Calculated properties

Compound & Space group & Case & Theory & Remark & Volume [Å3/atom] & experiment \\
\hline
Ni4Sn3Si & Pm & (010)-plane biaxial strain: -1.5% & r2SCAN & - & 15.4 & - \\
Sb3AlPAs3 & Pm & - & PBEsol & - & 23.0 & - \\
tausonite (SrTiO3) & - & uniaxial strain ε = +0.8% along [111] & PBE+U & - & 12.5 & unstrained SrTiO3 (Pm-3m): volume = 11.85 Å³/atom (diffraction) \\
Mn2PtNi & Pmmm & - & LDA & doubtful & 11.4 & - \\
MgEuPb & Pnma & - & PBE+U & - & 30.4 & - \\
Cu4SiCO6 & C2 & - & PET-OMat-S (machine-learned potential) & - & 14.6 & - \\
rock-salt BaO & Fm-3m & at 1 GPa & r2SCAN & - & 21.5 & - \\
HfZrTiSiO8 & P2 & - & r2SCAN & - & 11.9 & - \\
CaHfO2F2 & R3m & -0.8% uniaxial strain along [11-20] & PBE & - & 12.4 & - \\
LiSb2 & Cmcm & - & PET-MAD-S 1.6 (machine-learned potential) & - & 25.2 & - \\
Ti5CN4 & I4/m & - & PBE & - & 9.7 & - \\
Pb2MgSSe2 & Immm & - & AM05 & - & 25.8 & - \\